- triclinic Mg7Cd8BeTe8Se8 (P1): HSEsol calculated band gap 1.7 eV
- triclinic Hg8Zn3RhSe12 (P1): r²SCAN+rVV10 calculated band gap 0.0 eV
- monoclinic Mg2CoTa2O8 (C2/c): r²SCAN+U calculated band gap 3.7 eV
- orthorhombic Ba3GeO4 (Pmn21): DD-r²SCANH with spin-orbit coupling calculated band gap 4.5 eV
- orthorhombic NaBaYSe3 (Cmcm): HSE calculated band gap 2.4 eV
- tetragonal Ce2MgCu2 (P4/mbm): r²SCAN calculated band gap 0.0 eV
- Bi2ZnO4 (C2/m): HSE calculated band gap 3.0 eV
- rhombohedral CaGe(BO3)2 (R-3): HSE calculated band gap 6.7 eV
- rhombohedral Sr3(BO3)2 (R-3c): HSE calculated band gap 6.4 eV
- triclinic Bi24RhSb7S48 (P1): HSE calculated band gap 1.7 eV
- 1T-SnSe2 (P-3m1): DD-RSH-CAM with spin-orbit coupling calculated band gap 1.4 eV [expt.: band gap 1.0 eV]
- KIn(CN)4 (I41/a): HSE calculated band gap 7.6 eV
- orthorhombic TbPdGe (Pnma): r²SCAN (remark: 4f levels left out) calculated band gap 0.0 eV
- β-GaSe (P63/mmc): HSE calculated band gap 1.9 eV [expt.: band gap 2.0 eV]
- Pb7HfSn8Te16 (C2/m): HSE calculated band gap 0.0 eV
- cubic SrW4O12 (Im-3m): r²SCAN+U calculated band gap 0.0 eV
- Ti2TaGe2 (P4/mbm): r²SCAN calculated band gap 0.0 eV
- rhombohedral ordered SnTe0.0625S1.9375 (R3m): r²SCANh calculated band gap 1.7 eV
- rhombohedral In3AsSe3 (R3m): r²SCANh calculated band gap 1.5 eV
- triclinic Bi(N3)3 (P-1): HSE06+D3 calculated band gap 3.3 eV
- orthorhombic BaHfF6 (Cmme): DD-RSH-CAM with spin-orbit coupling calculated band gap 13.2 eV
- hexagonal Mn3Sn2Ge (P6/mmm): r²SCAN calculated band gap 0.0 eV
- ZnBeGe2N4 (Pc): G0W0 with spin-orbit coupling calculated band gap 4.2 eV
- rock-salt AgF (Fm-3m): HSE calculated band gap 1.4 eV [expt.: band gap 2.8 eV]